DFT (PBEsol) gives Ca2ZnN (Cmcm, orthorhombic) a V/N of 19.8 Å3/atom. r2SCAN meta-GGA predicts that ordered Hf0.75Ti0.25N (Pm-3m, cubic) has a V/N of 11.2 Å3/atom. r2SCAN meta-GGA gives Y12Ni6Pb (Im-3, cubic) a V/N of 24.4 Å3/atom. r2SCAN meta-GGA predicts that ErPdSn (P-62m, hexagonal) has a V/N of 21.2 Å3/atom. r2SCAN meta-GGA predicts that Si2C2H3Cl5 (P-1, triclinic) has a V/N of 20.2 Å3/atom. As measured, it has a volume of 18.94 Å³/atom (293 K, diffraction). r2SCAN meta-GGA predicts that ordered ZnSe0.25S0.75 (R3m, rhombohedral) has a V/N of 20.3 Å3/atom. r2SCAN meta-GGA gives Ti2BC (Cmcm) a V/N of 10.5 Å3/atom. r2SCAN meta-GGA predicts that Ca2(O2)F2 (C2/m, monoclinic) has a V/N of 13.1 Å3/atom. r2SCAN meta-GGA gives ZrTaC2 (R-3m, rhombohedral) a V/N of 12.0 Å3/atom. r2SCAN meta-GGA predicts that Hf2P (I4/mcm) has a V/N of 17.7 Å3/atom. r2SCAN meta-GGA predicts that Mg2RuH6 (Fm-3m) has a V/N of 8.0 Å3/atom. r2SCAN meta-GGA gives MgRh6Ge3P (P-6m2) a V/N of 14.7 Å3/atom. HSE06 hybrid DFT gives perovskite TlCrO3 a V/N of 10.9 Å3/atom. r2SCAN+rVV10 gives ordered GeSe0.8S0.2 (R3m, rhombohedral) a V/N of 22.4 Å3/atom. r2SCAN meta-GGA predicts that LiSrAsO4 (P61, hexagonal) has a V/N of 13.6 Å3/atom. r2SCAN meta-GGA predicts that ZrAgIn2 (P4/mmm) has a V/N of 20.8 Å3/atom. r2SCAN+U+rVV10 predicts that NaTiF4 (Pbcn) has a V/N of 13.0 Å3/atom. Experimentally, it has a volume of 13.21 Å³/atom (diffraction). r2SCAN meta-GGA gives V5Co (Cmmm, orthorhombic) a V/N of 12.7 Å3/atom. r2SCAN meta-GGA predicts that Pd4Zn3Al (I4/mmm, tetragonal) has a V/N of 14.0 Å3/atom. HSE06 hybrid DFT gives Cr2(PO4)(P2O7) (C2/c, monoclinic) a V/N of 12.0 Å3/atom. r2SCAN meta-GGA predicts that BaV3O8 (Cm, monoclinic) has a V/N of 12.9 Å3/atom. r2SCAN meta-GGA gives BiRuTe (P21/c, monoclinic) a V/N of 23.6 Å3/atom. r2SCAN+U gives MnTaO4 (P-1, triclinic) a V/N of 11.1 Å3/atom. r2SCAN meta-GGA predicts that ScPt2B (P6222) has a V/N of 15.1 Å3/atom. r2SCAN meta-GGA gives MnP-type palladium monosilicide a V/N of 14.8 Å3/atom. In experiments on it, the volume is 14.51 Å³/atom (diffraction). r2SCAN meta-GGA gives Hf4C3O (Cmmm, orthorhombic) a V/N of 12.3 Å3/atom. r2SCAN meta-GGA predicts that ordered LiIn0.5Al0.5Se2 (I-4, tetragonal) has a V/N of 24.7 Å3/atom. OFR2 gives Au2TiAl (Fm-3m) a V/N of 16.2 Å3/atom. r2SCAN+rVV10 predicts that Mg2HgZn2Se5 (I-4m2) has a V/N of 25.1 Å3/atom. r2SCAN meta-GGA predicts that Ta2TeSe2 (P21/m, monoclinic) has a V/N of 22.0 Å3/atom. r2SCAN meta-GGA predicts that KZnAsO4 (I-4, tetragonal) has a V/N of 17.1 Å3/atom. r2SCAN meta-GGA gives cubic CsPbBr3 (Pm-3m) a V/N of 41.9 Å3/atom. In the lab, it shows a volume of 40.45 Å³/atom (diffraction).